DFT results

crystal  space group  case  experiment  method  result
FeAu  P4/mmm, no. 123  -  FeAu (P4/mmm): ordered moment 2.5 μB (film, for Fe)  WC  density of states N(E) averaged over approximately E_F ± 0.2 eV 0.913 states/eV per atom; average v_F 3.373 10⁵ m/s; DOS spin polarization near E_F -71.42 %; maximum local spin moment 2.934 μ_B
Zr8W  I4/mmm, no. 139  -  -  HISS  density of states N(E) averaged over approximately E_F ± 0.2 eV 1.291 states/eV per atom
In3Te4  R-3m, no. 166  under uniaxial strain of -3% in the [0001] direction  -  rVV10  density of states N(E) averaged over approximately E_F ± 0.2 eV 0.298 states/eV per atom; strain energy per atom 2.823 meV atom⁻¹; uniaxial stress (tension positive) -0.858 GPa
LaY3Ag2  P4/mmm, no. 123  -  -  HSE  density of states N(E) averaged over approximately E_F ± 0.2 eV 0.936 states/eV per atom; Hill-averaged shear modulus G_H 23.40 GPa; polycrystalline Young's modulus (Hill) 60.03 GPa; stiffness matrix element C11 74.34 GPa; stiffness matrix element C12 36.57 GPa; stiffness matrix element C13 32.52 GPa
Pt  R-3m, no. 166  -  -  r²SCAN  density of states N(E) averaged over approximately E_F ± 0.2 eV 1.684 states/eV per atom; average v_F 3.841 10⁵ m/s
TiNiCu4Al2  Pmmm, no. 47  -  -  GGA-PBEsol  density of states N(E) averaged over approximately E_F ± 0.2 eV 0.600 states/eV per atom
GeTe  P63/mmc, no. 194  -  -  vdW-DF-cx  density of states N(E) averaged over approximately E_F ± 0.2 eV 0.165 states/eV per atom; average v_F 5.976 10⁵ m/s
Ba3Zn2Sn4  C2/m  +2% biaxial strain in the (001) plane, other dimensions held  -  HSE  density of states N(E) averaged over approximately E_F ± 0.2 eV 0.171 states/eV per atom; strain energy per atom 7.459 meV atom⁻¹; average in-plane normal stress (+ tensile, − compressive) 1.754 GPa
IrPtCuAl3  Pmm2, no. 25  -  -  HSE12s  density of states N(E) averaged over approximately E_F ± 0.2 eV 0.376 states/eV per atom
CuAlSe2  Pmn21, no. 31  -  -  WC  density of states N(E) averaged over approximately E_F ± 0.2 eV 0.022 states/eV per atom
Zr2CrAg  P4/mmm, no. 123  +2% biaxial strain parallel to (001)  -  r²SCAN  density of states N(E) averaged over approximately E_F ± 0.2 eV 0.935 states/eV per atom; average v_F 3.247 10⁵ m/s; average in-plane normal stress (+ tensile, − compressive) 1.779 GPa
cubic TiC  -  -  -  rSCAN  density of states N(E) averaged over approximately E_F ± 0.2 eV 0.128 states/eV per atom
ScPt2Cd  P4/mmm, no. 123  at 5 GPa  -  r²SCAN  density of states N(E) averaged over approximately E_F ± 0.2 eV 0.257 states/eV per atom; average v_F 8.299 10⁵ m/s
PtPd2Tl  P4/mmm, no. 123  -  -  r²SCAN  density of states N(E) averaged over approximately E_F ± 0.2 eV 0.812 states/eV per atom; average v_F 3.590 10⁵ m/s
Hf2InN  R-3m, no. 166  under uniaxial strain of +1% in the [11-20] direction  -  WC  density of states N(E) averaged over approximately E_F ± 0.2 eV 0.381 states/eV per atom
TiSnTeS3  -  2D sheet, lattice parameters set to ZrSnTeS3 values  -  r²SCAN  density of states N(E) averaged over approximately E_F ± 0.2 eV 0.203 states/eV per atom
PtLi7  Fm-3m, no. 225  lattice parameters set to PtAg7 values  -  r²SCAN  density of states N(E) averaged over approximately E_F ± 0.2 eV 0.348 states/eV per atom
TiSiGe  Amm2, no. 38  -  -  r²SCAN  density of states N(E) averaged over approximately E_F ± 0.2 eV 0.249 states/eV per atom
La3Pt2N3P2  I4/mmm, no. 139  lattice parameters set to La3Ni2N3P2 values  -  HSE  density of states N(E) averaged over approximately E_F ± 0.2 eV 0.220 states/eV per atom
Ni2Se  Cmcm, no. 63  under uniaxial strain of -2% in the [001] direction  -  rVV10  density of states N(E) averaged over approximately E_F ± 0.2 eV 1.189 states/eV per atom; strain energy per atom 1.686 meV atom⁻¹; uniaxial stress (tension positive) -1.762 GPa
Zr4BN3  Pm-3m  at 4 GPa  -  r2SCAN+SOC  density of states N(E) averaged over approximately E_F ± 0.2 eV 0.296 states/eV per atom
In8GaSi  P1  -  -  GGA-PBEsol  density of states N(E) averaged over approximately E_F ± 0.2 eV 0.434 states/eV per atom
NiPtSi2  Pmc21, no. 26  lattice parameters set to IrPtSi2 values  -  rVV10  density of states N(E) averaged over approximately E_F ± 0.2 eV 0.316 states/eV per atom
YRu2Zn3  P6/mmm, no. 191  -  -  WC  density of states N(E) averaged over approximately E_F ± 0.2 eV 0.741 states/eV per atom